LaVI5O16 (space group P21/c), on the r2SCAN structure by hybrid DFT (HSE06) → calculated band gap Eg 3.6 eV
orthorhombic Pd(IO3)2 (space group Pbca), structure from r2SCAN with the rVV10 vdW correction by CAM-B3LYP → calculated band gap Eg 6.2 eV
α-Li3N, using the r²SCAN-relaxed structure by HISS → calculated band gap Eg 2.6 eV; vs lab value: band gap = 2.18 eV (hexagonal alpha-Li3N, single crystal, optical measurement)
monoclinic KSi2P3 (space group C2/c), using the r²SCAN-relaxed structure by hybrid DFT (HSE06) → calculated band gap Eg 1.7 eV
rhombohedral K3B6O10Cl (space group R3m) by vdW-DF-cx → calculated band gap Eg 5.5 eV
orthorhombic Cs4Ge(P2Se6)2 (space group Pca2_1) by r2SCAN-L → calculated band gap Eg 1.5 eV; vs lab value: Cs4Ge(P2Se6)2 (orthorhombic): band gap = 2.0 eV
zinc-blende InP (space group F-43m), on the r2SCAN+rVV10 structure by an optimally tuned hybrid with spin-orbit coupling → calculated band gap Eg 1.4 eV; vs lab value: band gap = 1.35 eV (300 K)
chalcopyrite CdSiAs2 (space group I-42d), using the r²SCAN-relaxed structure by r2SCAN0 → calculated band gap Eg 2.3 eV; vs lab value: band gap = 1.55 eV (chalcopyrite, at Γ)
β-FeSO4 by HSEsol → calculated band gap Eg 3.8 eV
double perovskite Ba2YTaO6 (space group Fm-3m) by HSEsol → calculated band gap Eg 5.0 eV; vs lab value: band gap = 4.6 eV (powder, diffuse reflectance)
orthorhombic Cs2CdGe3Se8 (space group P2_12_12_1), structure from r2SCAN with the rVV10 vdW correction by hybrid DFT (HSE06) → calculated band gap Eg 2.4 eV; vs lab value: band gap = 2.49 eV (orthorhombic)
orthorhombic PrLuSe3 (space group Cmcm), structure from r2SCAN with the rVV10 vdW correction by LC-ωPBE (remark: 4f levels left out) → calculated band gap Eg 5.5 eV; vs lab value: band gap = 1.56 eV (powder, diffuse reflectance)
eitelite Na2Mg(CO3)2 by HSE06+D3 → calculated band gap Eg 6.7 eV
orthorhombic LiGaS2, using the r²SCAN-relaxed structure by LC-ωPBE → calculated band gap Eg 9.3 eV; vs lab value: band gap = 4.15 eV (orthorhombic Pna21, single crystal, optical absorption)
antifluorite Mg2Ge (space group Fm-3m), on the r2SCAN structure by QSGW with the vertex → calculated band gap Eg 0.7 eV; vs lab value: band gap = 0.54 eV (antifluorite, 298 K, indirect)
CdTe, structure from r2SCAN with the rVV10 vdW correction by QSGW with the vertex → calculated band gap Eg 1.9 eV; vs lab value: band gap = 1.45 eV (cubic)